First-principles data

ZrGeO4 (I-4m2, No. 119), +4.5% biaxial strain in the (110) plane | PBE | atomic volume 13.5 Å3/atom; vs experiment: unstrained ZrGeO4 (I41/a): volume = 10.41 Å³/atom (diffraction)
NiTi2 (Fm-3m, No. 225) | WC | electronic density of states near the Fermi level (within about 0.2 eV) 1.761 states/eV per atom
ordered Sn0.5Si0.5O2 (C2, No. 5), +2% uniaxial strain along [100] | HSE06@PBE | calculated E_g (direct) 4.666 eV
NaLi2F3 (P2/m, No. 10), -1% biaxial strain in the (010) plane | PBEsol | calculated E_g (direct) 7.576 eV
InGaO3 (R3c, No. 161) | PBEsol | a-axis length 5.267 Å | c-axis length 13.81 Å | theoretical density 6.981 g/cm^3 | average nearest-neighbor distance ⟨d_NN⟩ 1.980 Å | minimum distance from Ga to its nearest neighbors 1.945 Å | longest Ga–X distance (X = first-shell neighbor) 2.105 Å
cubic BaZrO3 (Pm-3m), -1.2% biaxial strain in the (110) plane | PBE | atomic volume 14.9 Å3/atom; vs experiment: unstrained BaZrO3 (Pm-3m): volume = 14.73 Å³/atom (diffraction)
BN (Fmm2), +2.4% uniaxial strain along [100] | rVV10 | calculated band gap E_g 3.42 eV; vs experiment: unstrained BN (hexagonal, P63/mmc): band gap = 6.4 eV (approximate)
alpha′-Ga2S3 (Cc, No. 9) | PBE | harmonic average of the effective mass of holes over crystal directions 0.627 m₀
Cu2MnN2 (P-3m1, No. 164) | HSE06 | maximum local spin moment 2.714 Bohr magnetons
MnSbO3 (R3m, No. 160) | MACE-MPA-0 (machine-learned potential) | lowest optical phonon frequency at Γ (imaginary shown as negative) 160.1 cm⁻¹
MnFeCo3Ni3 (P4mm, No. 99), +0.75% biaxial strain in the (001) plane | PBEsol | atomic volume 10.6 Å3/atom
VSSe, sheet, on the lattice of MoSSe | r2SCAN | maximum local spin moment 1.120 Bohr magnetons
cristobalite-type BPO4, -0.5% uniaxial strain along [100] | PBE+D3(BJ) (remark: doubtful) | harmonic average of the effective mass of holes over crystal directions 3.883 m₀
Co3Ni4Cu3 (P3m1, No. 156) | r2SCAN | total magnetic moment per atom 0.79 Bohr magnetons per atom
Al4PAs2Sb (P3m1) | SevenNet-0 (machine-learned potential) | atomic volume 24.3 Å3/atom
Ti3Nb2Al3 (P63/mcm), -0.75% biaxial strain in the (10-10) plane | PBEsol | c-axis length 5.127 Å | theoretical density 5.062 g/cm^3 | average nearest-neighbor distance ⟨d_NN⟩ 2.642 Å | minimum distance from Ti to its nearest neighbors 2.662 Å | longest Ti–X distance (X = first-shell neighbor) 3.315 Å | lattice strain perpendicular to the (10-10) planes 0.819 %
In6CrO12 (R-3, No. 148) | PBE | harmonic average of the effective mass of holes over crystal directions 5.384 m₀
ordered Hf0.25Ti0.25Zr0.5O2 (I-42m, No. 121), +2.25% biaxial strain in the (001) plane | PBEsol | atomic volume 11.2 Å3/atom
tetragonal HfO2, +2.25% biaxial strain in the (001) plane | HSE06@PBE | calculated band gap E_g 6.16 eV; vs experiment: unstrained HfO2 (phase not stated): band gap = 5.8 eV (approximate value)
ordered Ba0.5Sr0.5ZrO3 (Amm2, No. 38), -2.4% uniaxial strain along [001] | r2SCAN | CBM effective mass 0.50 m₀
Ag2Nb2O3Se3 (R3, No. 146) | SevenNet-l3i5 (machine-learned potential) (remark: without LO-TO splitting) | highest-frequency Γ mode without LO–TO splitting 602 cm⁻¹
AuCuSn2 (Pnnm, No. 58), +3% biaxial strain in the (100) plane | PBE+D3(BJ) | electronic density of states near the Fermi level (within about 0.2 eV) 0.352 states/eV per atom | E_strained − E_unstrained 18.49 meV/atom | ⟨σ_∥⟩ (tension positive) 4.438 GPa
TiSiC2 (R3m) | PBEsol | C13 102.2 GPa | C33 372.4 GPa | C44 23.65 GPa | Poisson's ratio (Voigt–Reuss–Hill average) 0.348
Au3Cu4 (Imm2), -1% biaxial strain in the (001) plane | EAM (force field) (remark: doubtful: it relaxed to a cell whose proportions differ from the given one's by over 8%) | E_strained − E_unstrained 1.580 meV/atom | ⟨σ_∥⟩ (tension positive) -1.822 GPa